GGA-PBE predicts that NiPd (space group No. 221) has a ΔE<sub>f</sub> of 0.1 eV/atom.
In experiments on MgAg3 (Pm-3m), the volume is 17.34 Å³/atom (diffraction). GGA-PBE gives L12 MgAg3 (space group Pm-3m) a cell volume per atom of 18 Å3/atom.
Experimentally, BP (F-43m) has a band gap of 2.0 eV (adamantine, 300 K). SCAN predicts that zinc-blende boron phosphide has a computed band-gap energy of 1.5 eV.
LAK gives CrLa<sub>2</sub>CaO<sub>6</sub> (space group No. 148) (remark: doubtful: it includes the strain energy of another functional's geometry) a ΔE<sub>f</sub> of -3.2 eV/atom.
r2SCAN+SOC gives PtIr<sub>3</sub>Cu<sub>6</sub> (space group No. 187) (at a pressure of 2 GPa) a density of electronic states g(E) within roughly 0.2 eV on either side of the Fermi level of 0.828 states/eV per atom.
As measured, Nb5Si3 (I4/mcm) has a formation enthalpy of -485.3 kJ/mol, or -0.6287 eV/atom (298 K). rev-vdW-DF2 predicts that pentaniobium trisilicide (Nb<sub>5</sub>Si<sub>3</sub>) (space group No. 140) (remark: doubtful: it includes the strain energy of another functional's geometry) has a ΔE<sub>f</sub> of -0.7 eV/atom.
GGA-PBEsol gives HfSnN<sub>2</sub> (space group No. 46) (at the lattice parameters of SnGeN<sub>2</sub>) a mean nearest-neighbor separation of 2.005 Å and a mean distance d<sub>avg</sub> of the 4 nearest atoms from the Hf site of 1.980 Å.
LAK gives TaCr4C5 (space group R-3m) (spins ferromagnetic) a net magnetic moment μ of 0.8 μB per atom.